When monoclinic CoNi₂Cl₅Br (Cm) is calculated with r²SCAN0 (remark: doubtful: it includes the strain energy of another functional's geometry), the mixing enthalpy with respect to Cm Ni₃Cl₅Br and Cm Co₃Cl₅Br is 2.461 meV/atom.

When a (110)-oriented surface of B2 ScAl (Pm3̄m) (16.6 Å thick film) is calculated with RPBE, the electron work function is 3.62 eV.

We ran r²SCAN on the (10-10) surface of Zr2TaC3 (P-3m1) (5.6 Å film) and found that its mean NN distance is 2.110 angstrom, its geometric slab thickness excluding atomic radii is 4.305 angstrom and its minimum nearest-neighbour distance is 2.044 angstrom.

We ran GGA-PBE on a (100)-oriented surface of tetragonal Co₂NiSi₆ (I4/mmm) (3.8 Å thick film) and found that its electron work function is 4.71 eV.

We ran optB88-vdW on a 2D slab of orthorhombic SnSe (Pnma) (3 ML) and found that its electron effective mass is 0.20 m_e.

We ran GGA-PBEsol on rhombohedral WTi₃C₄ (R3̄m) and found that its formation energy from the elements is -0.72 eV/atom.

When P at the Ge position (PGe) (site 1 of 4) in trigonal GeSi₂ (P3m1) (site fraction 1/12) is calculated with GFN1-xTB (tight binding), the calculated max. energy gap near EF is 0.408 eV and the calculated energy separation between the highest filled and lowest empty states is 0.000 eV.

We ran PET-OMat-S (machine-learned potential) on monoclinic Ti₂SiTe₆ (C2/m) and found that its minimum optical phonon frequency ω_min at the Γ point (imaginary modes negative) is 50.50 1/cm.

We ran GGA-PBEsol on cubic Fe₆AlInC₂ (Fm3̄m) and found that its spin polarization around the Fermi energy is -41.05 %, its max. Γ phonon freq. (computed cell) is 753.2 1/cm and its mixing enthalpy with respect to Pm3̄m Fe₃AlC and Pm3̄m Fe₃InC is 12.32 meV/atom.

When a 2D slab of monoclinic BiSb₃Se₂Te₄ (Cm) (2 ML) is calculated with LDA, the electron affinity χ is 4.67 eV.

We ran PBE+D3(BJ) on a neutral missing Ce atom (VCe) (4-fold site) in trigonal CeOS (P3m1) (36-atom cell, chemical potentials of the pure elements) (remark: doubtful: it includes the strain energy of another functional's geometry) and found that its defect formation energy is 7.13 eV.

We ran r²SCAN on Ru substituting for Fe (next to 8 Fe) in Fe9Co7 (Pm-3m) (11.1% Ru) and found that its density of states within about 0.4 eV of the Fermi energy is 0.337 states/eV per atom, its spin polarization around the Fermi energy is -12.08 %, its total magnetization of the cell is 37.97 μB and its largest local spin magnetic moment μ_spin is 3.105 μB.

When orthorhombic Ta₂NbGe₆ (C222) is calculated with MACE-MPA-0 (machine-learned potential), the atomic volume is 16.2 Å^3/atom.

We ran HSE06@PBE on a 2D slab of trigonal InGaSe₂ (P3̄m1) (3 ML) (remark: doubtful) and found that its electron affinity χ is 4.42 eV.

We ran GGA-PBEsol on monoclinic Ni₂GeSi (P2₁/m) and found that its lattice parameter a is 5.181 angstrom, its unit-cell parameter b is 3.412 angstrom, its lattice parameter c is 5.641 angstrom, its density is 7.264 g/cc, its mean NN distance is 2.290 angstrom and its lattice angle β of the conventional cell is 90.08 deg.

Experimentally, bulk CaCl2 (Pnnm) has a band gap of 10.5 eV (single crystal, XPS and quantum yield). When a (110)-oriented surface of cubic CaCl₂ (Fm3̄m) (11.7 Å thick film) is calculated with HSEsol, the calculated Eg is 5.74 eV.

In the lab, NbS2 (phase not stated) shows a formation enthalpy of -356 kJ/mol (298.15 K). We ran SevenNet-0 (machine-learned potential) on tetragonal NbS₂ (P4₂/mnm) and found that its formation energy from the elements is -0.81 eV/atom.

Experiment gives undoped ZrO2 (P21/c) a band gap of 5.5 eV. When a neutral missing O atom (VO) (3-fold site) in baddeleyite (ZrO₂) (24-atom supercell) is calculated with revTPSS, the calculated max. energy gap near EF is 2.882 eV and the calculated energy separation between the highest filled and lowest empty states is 0.676 eV.

Measurements on BiVO4 (C2/c) find a volume of 12.88 Å³/atom (295 K, diffraction). When monoclinic BiVO₄ (C2/c) is calculated with SevenNet-0 (machine-learned potential), the atomic volume is 12.8 Å^3/atom.

We ran GGA-PBE on the (110) surface of Ti2SiGe (P2/m) (4.5 Å film) and found that its mean NN distance is 2.656 angstrom, its geometric slab thickness excluding atomic radii is 2.873 angstrom and its minimum nearest-neighbour distance is 2.642 angstrom.

We ran GGA-PBEsol on rhombohedral AlGaS₃ (R3c) and found that its electron effective mass is 0.17 m_e.

When Sb2S3 (orthorhombic) is measured, the band gap is 1.7 eV (0 K, approximate). We ran PBE+D3(BJ) on rhombohedral Sb₂S₃ (R3̄m) and found that its calculated Eg is 0.19 eV.

When a (112̄0)-oriented surface of rhombohedral InAlN₂ (R3m) (6.6 Å thick film) is calculated with PET-OMAD-S (machine-learned potential), the E_surf is 1.53 J m⁻².

We ran TPSS on a neutral S-on-Mo antisite (site 3 of 3) in Mo3ReS8 (Pmm2) (24-atom cell) and found that its density of states within about 0.4 eV of the Fermi energy is 0.399 states/eV per atom.

When Au at the Ni position (AuNi) in rhombohedral Y₂PtNiBi₂ (R3m) (site fraction 1/4) is calculated with PET-OMat-S (machine-learned potential), the substitutional energy is -0.12 eV.

When a sheet of Ge2Sc2Se5 (P-3m1) (1 layer) is calculated with LDA, the ionization potential (IP) is 6.17 eV.

When a 2D slab of orthorhombic TiOBr (Pmmn) (layer count 1) is calculated with LDA (remark: doubtful: it includes the strain energy of another functional's geometry), the formation energy from the elements is -2.50 eV/atom.

When a (010)-oriented surface of orthorhombic GeSnO₄ (Cmmm) (13.3 Å thick film) is calculated with r²SCAN, the electron affinity χ is 6.18 eV.

In the lab, In (I4/mmm) shows a work function of 4.1 eV (approximate). We ran GGA-PBEsol on a (100)-oriented surface of bct In (11.5 Å thick film) and found that its electron work function is 3.97 eV.

We ran LDA on a (100)-oriented surface of tetragonal GaSn (I4̄m2) (8.3 Å thick film) and found that its electron work function is 4.09 eV.

We ran GGA-PBEsol on monoclinic TiTa₂Al₉ (C2/m) and found that its density is 5.793 g/cc, its mean NN distance is 2.697 angstrom, its lattice parameter a is 9.351 angstrom, its unit-cell parameter b is 3.822 angstrom, its lattice parameter c is 11.46 angstrom and its lattice angle β of the conventional cell is 114.0 deg.

When a (001) film of Pt2Ni3Cu (about 12 Å thick ({101} on the underlying tetragonal axes), with Ir for the outermost Ni) is calculated with LDA, the calculated Eg is 0.00 eV.